* Co3GaGe2V2W (space group Imm2, no. 44): DFT-r2SCAN bulk modulus 199 GPa
* NbPd3Te (space group Amm2): DFT-r2SCAN formation enthalpy -0.39 eV/atom
* HfIr5Ti2 (space group Cmmm, no. 65): OFR2 net magnetic moment μ 0.00 Bohr magnetons per atom
* Li7Ga9S16 (space group P1): r²SCAN+rVV10 formation enthalpy -1.08 eV/atom
* CuHgBeGaTe4 (space group I-4), (102) surface: r²SCAN+rVV10 E_surf 0.46 J/m2
* SrSeO4 (space group P21/c): DFT-r2SCAN formation enthalpy -1.86 eV/atom [expt.: formation enthalpy -1143 kJ/mol, or -1.974 eV/atom (298 K)]
* Al4Cu2Li4Se16Zn7 (space group I-42m, no. 121): DFT-r2SCAN net magnetic moment μ 0.00 Bohr magnetons per atom
* KNbTe2 (space group R3m, no. 160): r²SCAN+rVV10 shear modulus 31 GPa, tensile modulus 77 GPa
* GeS3Sn2 (space group Pnma, no. 62): r²SCAN+rVV10 energy relative to competing phases 23 meV/atom, cohesion energy 3.77 eV/atom
* N5NaNb2Ti2 (space group C2/m, no. 12), (30-1) surface plane: DFT-r2SCAN E_vac − E_F 2.51 eV
* Ca2Cl5Li (space group P-1, no. 2), (001) surface plane: r²SCAN+rVV10 IP 8.19 eV
* W4SiB4H (space group Imm2): DFT-r2SCAN net magnetic moment μ 0.00 Bohr magnetons per atom
* Ca4InLi2O8Tl (space group Cmmm, no. 65): G0W0 from r²SCAN bandgap calculated with G0W0 2.95 eV
* AlBeCuO4 (space group Pnma, no. 62): r²SCAN+U shear modulus 136 GPa, tensile modulus 337 GPa
* Ag15BCd8Ge7HgSe32 (space group P1, no. 1): HSEsol formation enthalpy -0.35 eV/atom
* scheelite-type potassium pertechnetate (space group I4_1/a, no. 88): r²SCAN+rVV10 average volume per atom 16.2 Å^3/atom [expt.: volume 16.99 Å³/atom (diffraction)]
* Pt3Sb4Zr3 (space group I-43d, no. 220): DFT-HSE06 calculated E_g^dir 1.37 eV
* F12H12KN3Sn4 (space group R3, no. 146): DFT-HSE06 calculated E_g^dir 4.86 eV, calculated band gap with SOC 4.85 eV
* GePt2Si (space group P2_1/m, no. 11), (10-1) surface plane: DFT-r2SCAN E_surf 1.23 J/m2
* AlSb (aluminum antimonide) (space group P4_2/mnm, no. 136), (100) surface plane: DFT-r2SCAN IP 5.23 eV [expt.: AlSb (phase not stated): ionisation energy 5.22 eV (photothreshold)]
* Ag2CdS2Se2Si (space group C2, no. 5), (201) surface plane: DFT-r2SCAN E_surf 0.39 J/m2
* GeHfZr2 (space group P4_2/n, no. 86): DFT-PBEsol net magnetic moment μ 0.00 Bohr magnetons per atom
* BaMn2As2 (space group I4/mmm), (001) surface: r²SCAN+rVV10 (remark: may be polar) E_surf 1.40 J/m2
* Au4AlS2 (space group P-3): DFT-r2SCAN net magnetic moment μ 0.00 Bohr magnetons per atom
* W2O5 (tungsten pentoxide) (space group C2/c, no. 15), (100) surface plane: DFT-r2SCAN E_surf 0.62 J/m2
* Cs2Ba2SrO4 (space group R-3m): DFT-HSE06 calculated band gap E_g 2.64 eV
* Mo5RuV6 (space group Immm, no. 71), (121) surface plane: DFT-r2SCAN E_surf 3.22 J/m2
* CaAgAsO4 (space group Pnma), (001) surface: DFT-r2SCAN (remark: may be polar) E_surf 0.84 J/m2
* NTi2Zn2 (space group P-3m1, no. 164): DFT-r2SCAN weighted surface energy of the Wulff shape 1.51 J/m2, percentage of total facet area from the dominant form in the equilibrium morphology 46 %, particle flatness (Wulff model) 1.12, elongation of the equilibrium morphology 1, sphericity of the equilibrium crystal shape 0.88, formation energy of a 5 nm nanoparticle -0.766 eV/atom
* O2RbSc (space group I-42d, no. 122): DFT-r2SCAN average volume per atom 19.0 Å^3/atom [expt.: O2RbSc (P63/mmc): volume 14.63 Å³/atom (diffraction)]
* 3R-molybdenum disulfide: r²SCAN+rVV10 formation enthalpy -1.00 eV/atom [expt.: MoS2 (molybdenite, P63/mmc): formation enthalpy -271.8 kJ/mol (298.15 K)]
* LiCa3Fe12Ti16O48 (space group Cm): r²SCAN+U net magnetic moment μ 0.19 Bohr magnetons per atom